[BSE on r2SCAN] La2Pd2O7 (Fd-3m): O K-edge linear dichroism = 0.00 Mb, redshift of the first oxygen K-edge peak from the conduction band onset by the Bethe-Salpeter equation = 0.3 eV
[DFT (LDA)] tetragonal intermetallic Li4Pd3 (I4/mmm, tetragonal): net spin moment = 0.00 Bohr magnetons per atom
[r2SCANh] orthorhombic calcium gallium sulfide (CaGa2S4) (Fddd, orthorhombic): E_form = -1.35 eV per atom
[TASK] La3Ga5ZrO14 (P321): computed band-gap energy = 5.66 eV
[r2SCAN+rVV10] TiW7 (R-3m), (12-38) surface: E_surf = 4.01 J m⁻²
[a fit to the RPA's screening (on r2SCAN's bands)] tetragonal CuGa2AsS2 (I-4m2, tetragonal): screening wavenumber = 1.25 Å⁻¹
[DFT-r2SCAN] HfMoO4 (Cmmm) (remark: without scattering by electrons or spins): lattice thermal conductivity along the a axis at 600 K from the Boltzmann transport equation with r2SCAN = 7.16 W/(m K), lattice thermal conductivity along the b axis at 600 K (BTE, r2SCAN) = 5.27 W/(m K), c-axis phonon thermal conductivity κph at T = 600 K (Boltzmann transport equation, r²SCAN meta-GGA) = 11.09 W/(m K), Tr(κL)/3 of the isotopically pure material at 600 K (BTE, r2SCAN functional) = 7.89 W/(m K), lattice thermal conductivity along the most conductive direction at 600 K (BTE, r2SCAN) = 11.09 W/(m K)
[DFT-HSE06] orthorhombic magnesium mercury zinc sulfide (Mg2HgZnS4) (Pmn21, orthorhombic): computed band-gap energy = 2.87 eV
[r2SCAN+U] monoclinic WO2F (C2/c, monoclinic) (remark: without scattering by spins): lattice thermal conductivity along the a axis at 300 K from the Boltzmann transport equation with r2SCAN+U = 10.90 W/(m K), lattice contribution to the thermal conductivity along b at 300 K (Peierls–Boltzmann equation, r2SCAN with a Hubbard U correction) = 12.57 W/(m K), r²SCAN+U Boltzmann transport lattice thermal conductivity κ_lat along [001] at 300 K = 12.89 W/(m K), r2SCAN+U Boltzmann-transport lattice thermal conductivity κl along the highest-κ direction at 300 K = 12.89 W/(m K), average lattice thermal conductivity of the isotopically pure crystal at 300 K (BTE, r2SCAN+U) = 11.88 W/(m K)
[rev-vdW-DF2] Zr2SiAsPo2 (P-4m2): E_form = -0.71 eV per atom
[DFT-HSE06] Gd2S3-type Sc2O3 (Pnma, orthorhombic): computed band-gap energy = 3.97 eV [lab value: Sc2O3 (Ia-3): band gap 5.9 eV (single crystal)]
[HSE06+D3] orthorhombic GeSbSe (Pnna, orthorhombic): volume = 27.7 A^3/atom
[r2SCAN+rVV10] monoclinic intermetallic Sr2Ir2Sn (C2/c, monoclinic): shear modulus = 37 GPa, elastic modulus (E) = 97 GPa
[DFT-r2SCAN] orthorhombic yttrium molybdenum boride (YMoB4) (Pbam, orthorhombic), temperature: 300: lattice thermal conductivity along the most conductive direction at 300 K (BTE, r2SCAN) = 48.65 W/(m K), Tr(κL)/3 of the isotopically pure material at 300 K (BTE, r2SCAN functional) = 47.05 W/(m K), τ_4ph⁻¹/τ_tot⁻¹ for heat-carrying modes (r2SCAN-BTE, T = 300 K) = 1.7 %, MFP below which phonons contribute 50% of κ_lat at 300 K (r²SCAN, BTE) = 209.5 nm, lattice thermal conductivity along the a axis at 300 K from the Boltzmann transport equation with r2SCAN = 42.67 W/(m K), lattice thermal conductivity along the b axis at 300 K (BTE, r2SCAN) = 39.13 W/(m K)
[r2SCAN+rVV10] gamma-CaSO4 (P6222, hexagonal): lattice thermal conductivity along the a axis at 300 K from the Boltzmann transport equation with r2SCAN = 2.37 W/(m K), lattice thermal conductivity along the b axis at 300 K (BTE, r2SCAN) = 2.37 W/(m K), c-axis phonon thermal conductivity κph at T = 300 K (Boltzmann transport equation, r²SCAN meta-GGA) = 3.88 W/(m K), MFP below which phonons contribute 50% of κ_lat at 300 K (r²SCAN, BTE) = 15.5 nm, Tr(κL)/3 of the isotopically pure material at 300 K (BTE, r2SCAN functional) = 2.89 W/(m K), τ_4ph⁻¹/τ_tot⁻¹ for heat-carrying modes (r2SCAN-BTE, T = 300 K) = 17.7 % [lab value: CaSO4 (Cmcm): thermal conductivity 5.23 W/(m K) (polycrystal, 98.9% dense, 302 K, steady-state measurement on a machined disk); CaSO4 (anhydrite, Cmcm): thermal conductivity 5.4 W/(m K) (293 K)]
[DFT-r2SCAN] cubic intermetallic SrNdPt4 (F-43m, cubic): energy width of the hyperbolic regime = 0.00 eV, chroma = 8, lightness L* = 80, CIELAB a* = 3, CIE b* = 7, smallest principal value of ħω_p = 4.54 eV
[DFT-r2SCAN] monoclinic intermetallic SrMn3Al9 (C2/m, monoclinic): second-highest principal plasma energy divided by the highest = 0.98, total solar absorptance of a smooth, flat surface = 38 %, T_vis (daylight, 200 nm thick film) = 0.00 %, plasmonic quality factor −ε1/ε2 at 555 nm = 0.09, reflectance R at λ = 555 nm = 58 %, polarization contrast in reflectance at 555 nm = 4 points
[DFT-r2SCAN] monoclinic copper mercury oxide (Cu2HgO4) (C2/m, monoclinic): volume = 14.3 A^3/atom
[DFT-r2SCAN] monoclinic intermetallic NbPd7 (C2/m, monoclinic), (001) face: E_surf = 1.65 J m⁻²
[DFT-r2SCAN] orthorhombic tantalum nitride (Ta3N5) (Cmcm, orthorhombic): lattice thermal conductivity along the most conductive direction at 300 K (BTE, r2SCAN) = 16.63 W/(m K), lattice thermal conductivity enhancement on isotopic purification at 300 K (r2SCAN) = 0.01 %
[G0W0@r2SCAN (with r2SCAN's spin-orbit coupling added)] tetragonal calcium niobium oxide (Ca3Nb2O8) (I41/a, tetragonal): computed smallest direct gap from G0W0 with spin-orbit coupling = 5.80 eV, computed Eg,dir − Eg (G0W0+SOC) = 0.03 eV
[Eliashberg theory (on r2SCAN's linear response, with PBEsol's spin-orbit correction)] trigonal yttrium hafnium nitride (YHf2N3) (P-3m1, trigonal): clean-limit coherence length (r2SCAN, with any SOC correction) = 172 nm, λ⟨ω²⟩ (r2SCAN, with any SOC correction) = 978 meV², logarithmically averaged phonon energy ħω_log = 29.0 meV
[DFT-HSE06] Au2GeO3 (Cmc21): computed band-gap energy = 0.57 eV
[r2SCAN+rVV10] orthorhombic antiperovskite Ca3AsN, (100) face: E_surf = 1.01 J m⁻²
[DFT-r2SCAN] columbite MgNb2O6: volume = 11.3 A^3/atom [lab value: volume 11.31 Å³/atom (diffraction)]
[r2SCAN+rVV10] orthorhombic CuGeAsS (Pca21, orthorhombic) (remark: without LO-TO splitting): ω_max(Γ) = 387 cm-1
[r2SCAN+rVV10] monoclinic zirconium niobium carbide (Zr2Nb2C3) (C2/m, monoclinic), (31-1) face: WF = 3.85 eV
[r2SCAN+rVV10] CaPb3Te4 (Cmmm): density ρ = 7.20 g/cm^3, E_hull (compound itself excluded from the hull) = 14 meV/atom, cohesive energy = 3.53 eV per atom
[DFT-HSE06] tetragonal Ba8P5Br (I-4, tetragonal): computed band-gap energy = 1.76 eV
[DFT-r2SCAN] Hf4ON (P21/c), (21-1) surface: E_surf = 2.18 J m⁻²
[DFT-r2SCAN] tetragonal lead lanthanum sulfide (PbLa2S4) (I-42d, tetragonal), carriers: electrons, per-atom: 0.1: Tc at 0.1 e/atom electron doping (r2SCAN) = 5.8 K, superconducting Tc from an anisotropic r2SCAN calculation with 0.1 extra electrons/atom = 5.4 K, EPC constant λ at an n-type doping level of 0.1 electrons/atom (r2SCAN) = 0.89, Allen-Dynes logarithmic average frequency ωln for n-type doping of 0.1 carriers per atom, calculated with r2SCAN = 9.1 meV
[DFT-r2SCAN] Au2Cd3 (P-3m1), wavelength: 248, thickness: 10: CIE b* = -2, chroma = 2, total solar absorptance of a smooth, flat surface = 26 %, T_vis (daylight, 10 nm thick film) = 24 %, energy width of the hyperbolic regime = 0.00 eV, polarization contrast in reflectance at 248 nm = 2 points